compound  symmetry  functional  result  lab value
monoclinic TaLu<sub>2</sub>RbO<sub>6</sub>  P2<sub>1</sub>/m  r2SCAN+rVV10  calculated energy gap 3.45 eV  -
orthorhombic CoFeMn  Pnma  PET-OMat, harmonic (on a structure that the potential relaxed and DFT didn't)  lowest Γ-point optical phonon frequency from a machine-learned potential (negative if imaginary) 134 cm^-1; highest zone-centre mode wavenumber from an ML force field neglecting LO/TO splitting 299 cm^-1; minimum phonon frequency over cell-doubling q-points with a machine-learned interatomic potential (negative values denote imaginary frequencies) 71 cm^-1; most negative phonon frequency (MLIP, 0 if no imaginary modes) 0 cm^-1; highest phonon frequency from a machine-learned interatomic potential 306 cm^-1; mean phonon frequency ⟨ω⟩ (MLIP) 216 cm^-1  -
rhombohedral FeCuRb<sub>2</sub>Cl<sub>6</sub>  R-3m  r2SCAN+rVV10  ρ<sub>calc</sub> 3.50 g/cm^3; formation energy ΔE<sub>cp</sub> relative to the most competing phases -17 meV per atom; E<sub>coh</sub> 3.44 eV/atom  -
tetragonal CuCsI<sub>2</sub>  I-42d  r²SCAN  net magnetic moment μ 0.00 Bohr magnetons per atom  -
YTeI  Pmmn  rev-vdW-DF2  ρ<sub>calc</sub> 5.04 g/cm^3; formation energy ΔE<sub>cp</sub> relative to the most competing phases 5 meV per atom  -
orthorhombic NpLiCsS<sub>3</sub>  Cmcm  r²SCAN  mean atomic volume 27.3 A^3/atom  -
CaBe2N2  P-3m1  PBE  net magnetic moment μ 0.00 Bohr magnetons per atom  -
orthorhombic WTaB<sub>2</sub>  Pnma  PBE  ρ<sub>calc</sub> 14.72 g/cm^3; formation energy ΔE<sub>cp</sub> relative to the most competing phases -10 meV per atom; E<sub>coh</sub> 7.86 eV/atom; density of states at the Fermi energy 0.35 per eV per atom  -
tetragonal KFeO<sub>2</sub> (potassium monoferrite)  I-42d  r²SCAN  ρ<sub>calc</sub> 3.38 g/cm^3; E<sub>coh</sub> 4.60 eV/atom  -
elpasolite BiNaCs<sub>2</sub>F<sub>6</sub>  -  PBE0  mean atomic volume 19.8 A^3/atom  volume 19.40 Å³/atom (diffraction)
monoclinic ordered PbTe<sub>0.5</sub>Se<sub>0.5</sub>  Pm  HSE06  calculated energy gap 0.75 eV  PbTe0.5Se0.5 (alloy, Fm-3m): band gap 0.3 eV (300 K, optical gap)
Lu2ZrSbO4  P4/mmm  r²SCAN  formation energy per atom -3.17 eV/atom  -
hexagonal CoNbP  P6<sub>3</sub>/mmc  r²SCAN  calculated energy gap 0.00 eV  -
orthorhombic Os<sub>3</sub>CoRe<sub>4</sub>  Amm2  r²SCAN  mean atomic volume 13.9 A^3/atom  -
tetragonal CuCs<sub>3</sub>F<sub>5</sub>  P4/mbm  r²SCAN  mean atomic volume 21.3 A^3/atom  -
tetragonal AgPt<sub>2</sub>Sm<sub>2</sub>  P4/mbm  r²SCAN  mean atomic volume 22.5 A^3/atom  -